[HSE06] monoclinic silver carbonate (Ag2CO3) (C2/c): computed direct band gap = 2.57 eV, bandgap calculated with spin–orbit coupling (SOC) = 1.90 eV; vs lab value: Ag2CO3 (P21/m): optical gap = 2.36 eV (from a Tauc plot for an indirect gap, at an unstated temperature, by diffuse reflectance, on a powder)
[HSE06] tetragonal La-123 (Ba2LaCu3O7) (P4mm): computed direct band gap = 1.25 eV
[HSE06] monoclinic Cs6AuH2Br3 (C2/m): computed direct band gap = 3.64 eV, bandgap calculated with spin–orbit coupling (SOC) = 3.52 eV, computed minimum direct band gap with spin-orbit coupling = 3.56 eV
[HSE06] caledonite (Pb5Cu2(CO3)(SO4)3(OH)6): computed direct band gap = 4.38 eV, bandgap calculated with spin–orbit coupling (SOC) = 4.29 eV
[HSE06] tetragonal CaHAt (P4/nmm): computed direct band gap = 4.01 eV, bandgap calculated with spin–orbit coupling (SOC) = 2.80 eV, computed minimum direct band gap with spin-orbit coupling = 3.22 eV
[r2SCAN+rVV10] H2O (C2221): computed direct band gap = 5.95 eV; vs lab value: H2O (ice, P63/mmc): optical gap = 7.4 eV (ultraviolet absorption edge)
[HSE06] monoclinic Ag(BF4)F (C2/c): computed direct band gap = 2.99 eV
[r2SCAN+rVV10] orthorhombic FrCeAuTe3 (Cmcm): computed direct band gap = 0.48 eV, bandgap calculated with spin–orbit coupling (SOC) = 0.34 eV, computed minimum direct band gap with spin-orbit coupling = 0.40 eV
[HSE06] tetragonal NaGa4I5 (I4/m): computed direct band gap = 2.22 eV, bandgap calculated with spin–orbit coupling (SOC) = 2.17 eV, computed minimum direct band gap with spin-orbit coupling = 2.17 eV
[HSE06] CaGd2Te4 (P2/m): computed direct band gap = 1.22 eV, bandgap calculated with spin–orbit coupling (SOC) = 0.96 eV
[HSE06] orthorhombic Li2GeSeS2 (Cmc21): computed direct band gap = 3.49 eV, bandgap calculated with spin–orbit coupling (SOC) = 3.19 eV
[HSE06] orthorhombic Sr3LaFe2O8 (Amm2): computed direct band gap = 1.15 eV
[HSE06] monoclinic Ra2Cu2PuS5 (C2/m): computed direct band gap = 1.05 eV
[HSE06] C22H28I2N4Ni (P-1): computed direct band gap = 4.01 eV, bandgap calculated with spin–orbit coupling (SOC) = 3.80 eV, computed minimum direct band gap with spin-orbit coupling = 3.84 eV
[HSE06] rhombohedral GdGePO (R-3m): computed direct band gap = 0.71 eV
[HSE06] Li2CuI4 (P-42m): computed direct band gap = 1.41 eV